Computed values

PET-OMat-S (machine-learned potential) run on RbO4Cl (F-43m) (remark: without LO-TO splitting) finished: highest-frequency Γ mode without LO–TO splitting = 1014 cm-1
PBEsol run on tetragonal BaTiO3 (P4mm), -2.4% [110] uniaxial strain (remark: without LO-TO splitting) finished: highest-frequency Γ mode without LO–TO splitting = 548 cm-1 [observed: unstrained BaTiO3 (P4mm): highest zone-centre phonon = 515 cm⁻¹ (single crystal, Raman)]
MACE-MPA-0+D3(BJ) (machine-learned potential) run on Mo2SSe2Te (P3m1), under +4.5% shear between [11-20] and [0001] (remark: without LO-TO splitting) finished: highest-frequency Γ mode without LO–TO splitting = 413 cm-1
GFN1-xTB (tight binding) run on gray tin (Sn) (remark: without LO-TO splitting) finished: highest-frequency Γ mode without LO–TO splitting = 214 cm-1 [observed: Sn (diamond cubic (alpha-Sn), Fd-3m): highest zone-centre phonon = 198 cm⁻¹ (film, 300 K, Raman spectroscopy)]
PET-MAD-S 1.6 (machine-learned potential) run on Ta3NbS8, sheet, +3% biaxial strain in its plane (remark: without LO-TO splitting) finished: highest-frequency Γ mode without LO–TO splitting = 366 cm-1
SevenNet-l3i5 (machine-learned potential) run on WSeTe, ultrathin sheet (remark: without LO-TO splitting) finished: highest-frequency Γ mode without LO–TO splitting = 269 cm-1
PBE+D3(BJ) run on cubic perovskite CsHgCl3, +1.5% [110] uniaxial strain (remark: without LO-TO splitting) finished: highest-frequency Γ mode without LO–TO splitting = 221 cm-1
GFN1-xTB (tight binding) run on 4H diamond (C) (P63/mmc) (remark: without LO-TO splitting) finished: highest-frequency Γ mode without LO–TO splitting = 1325 cm-1 [observed: C (diamond, Fd-3m): highest zone-centre phonon = 1332 cm⁻¹ (single crystal, T2g, Raman)]
MACE-MPA-0 (machine-learned potential) run on ScSbO4 (I41/amd) (remark: without LO-TO splitting) finished: highest-frequency Γ mode without LO–TO splitting = 812 cm-1
SevenNet-l3i5 (machine-learned potential) run on CoNi3W8 (Pm-3m) (remark: without LO-TO splitting) finished: highest-frequency Γ mode without LO–TO splitting = 252 cm-1
PET-OMat-S (machine-learned potential) run on ZrVN2 (R-3m) (remark: without LO-TO splitting) finished: highest-frequency Γ mode without LO–TO splitting = 561 cm-1
MACE-MPA-0 (machine-learned potential) run on Zr3Ti2O10 (C2/m) (remark: without LO-TO splitting) finished: highest-frequency Γ mode without LO–TO splitting = 699 cm-1
PBE run on In3GaSb4 (Pmm2) (remark: without LO-TO splitting) finished: highest-frequency Γ mode without LO–TO splitting = 193 cm-1
SevenNet-l3i5 (machine-learned potential) run on Pb2TiZrO6 (P4/mmm) (remark: without LO-TO splitting) finished: highest-frequency Γ mode without LO–TO splitting = 764 cm-1
GFN1-xTB (tight binding) run on GeSi2 (P-3m1), +2.4% biaxial strain parallel to (0001) (remark: without LO-TO splitting) finished: highest-frequency Γ mode without LO–TO splitting = 412 cm-1
revPBE run on Sb3N5 (Cmcm) (remark: without LO-TO splitting) finished: highest-frequency Γ mode without LO–TO splitting = 803 cm-1